| formula | space group | system | functional | remark | result | experiment |
|---|---|---|---|---|---|---|
| tetragonal SrN2 | I4/mmm | - | rev-vdW-DF2 | - | average DOS within approximately ±0.2 eV of the Fermi level 0.499 states/eV per atom; mean magnitude of the group velocity on the Fermi surface 5.239 10⁵ m/s | - |
| tetragonal Zn3SnTe4 | P4/mmm | - | DFT (PBE) | - | average DOS within approximately ±0.2 eV of the Fermi level 0.323 states/eV per atom | - |
| orthorhombic AuLiTe | Cmcm | - | PET-OMat-S (machine-learned potential) | doubtful | K_0 40 GPa | - |
| rhombohedral CdSnTe2 | R3m | shear strain of +4.5% between the [1-100] and [11-20] directions | PBE+D3(BJ) | doubtful: the gap is so narrow that the bands may be crossed or inverted | calculated band-gap energy 0.03 eV | - |
| hexagonal MgS | P6_3mc | - | r²SCAN+D3(BJ)-ATM | - | static dielectric constant κ 6.2 | MgS (rock salt, Fm-3m): static permittivity 11 |
| monoclinic VTa3O10 | Pm | - | DFT (PBE) | - | calculated band-gap energy 1.44 eV | - |
| trigonal CuPtCo | P3m1 | +1.6% biaxial strain parallel to (0001), zero out-of-plane strain | DFT-LDA | - | net magnetization 0.62 μ_B/atom | - |
| tetragonal ZnCdTe2 | P-4m2 | using the HgZnTe2 cell parameters | DFT (PBE) | - | calculated band-gap energy 0.92 eV | - |
| rhombohedral ZnBeSe2 | R3m | - | DFT (PBEsol) | - | static dielectric constant κ 9.1 | - |
| monoclinic MgGeO3 | Cm | -0.5% strain applied along the [100] axis | r2SCAN meta-GGA | doubtful | reciprocal of the direction-averaged inverse hole effective mass 4.208 m₀ | - |
| monoclinic ZnSnO2 | C2/m | - | r²SCAN+D3(BJ) | - | mean atomic volume 13.0 Å³ per atom | - |
| tetragonal Hg2CaAs2 | I4/mmm | - | PBE+D3(BJ) | - | formation energy per atom -0.28 eV atom⁻¹ | - |
| monoclinic Cd4SbB3O10 | Cm | -3% isotropic strain within the (010) plane | DFT (PBE) | - | mean atomic volume 12.3 Å³ per atom | - |
| tetragonal Au4LaRbO8 | I-4 | - | DFT (PBEsol) | - | lattice parameter a 6.283 Å; cell length c 10.18 Å; D_calc 9.427 g/cm³; mean nearest-neighbor separation 2.092 Å | - |
| BaCa2Ti3O9 | Cmmm | on the lattice of BaSr2Ti3O9 | DFT (PBE) | doubtful | reciprocal of the direction-averaged inverse hole effective mass 1.178 m₀ | - |
| orthorhombic Zn3CaO4 | Amm2 | - | r2SCAN meta-GGA | - | m_e* 0.26 m₀ | - |
| SiC | P63/mmc | - | DFT (PBEsol) | - | average DOS within approximately ±0.2 eV of the Fermi level 0.117 states/eV per atom; relative energy E_rel (reference: P63mc structure) 708.5 meV atom⁻¹ | - |
| orthorhombic CsGe3P3 | Pmc2_1 | - | SevenNet-l3i5 (machine-learned potential) | doubtful: it relaxed to a cell whose proportions differ from the given one's by over 8% | K_0 19 GPa | - |
| trigonal Al2InP2As | P3m1 | - | PET-MAD-S 1.6 (machine-learned potential) | - | mean atomic volume 23.0 Å³ per atom | - |
| ReSTe | - | sheet | DFT (PBEsol) | doubtful | vacuum work function 3.87 eV | - |
| NbSn2Se6 | C2/m | on the lattice of NbPt2Se6 | PBE+D3(BJ) | - | mean nearest-neighbor separation 2.608 Å; mean distance between the tin site and the 6 closest atoms 2.678 Å | - |
| zinc-blende AlN | - | +1.6% biaxial strain parallel to (001), zero out-of-plane strain | DFT (PBEsol) | - | static dielectric constant κ 8.8 | AlN (F-43m): static permittivity 8.07 (film, from the ellipsometric dielectric function) |
| Ru4PbSi3 | R3 | - | DFT (PBEsol) | - | lowest optical phonon frequency at Γ (imaginary shown as negative) 109.7 1/cm | - |
| 1T-SnSe2 | - | +1.5% strain applied along the [11-20] axis | PBE+D3(BJ) | - | lowest optical phonon frequency at Γ (imaginary shown as negative) 123.7 1/cm | - |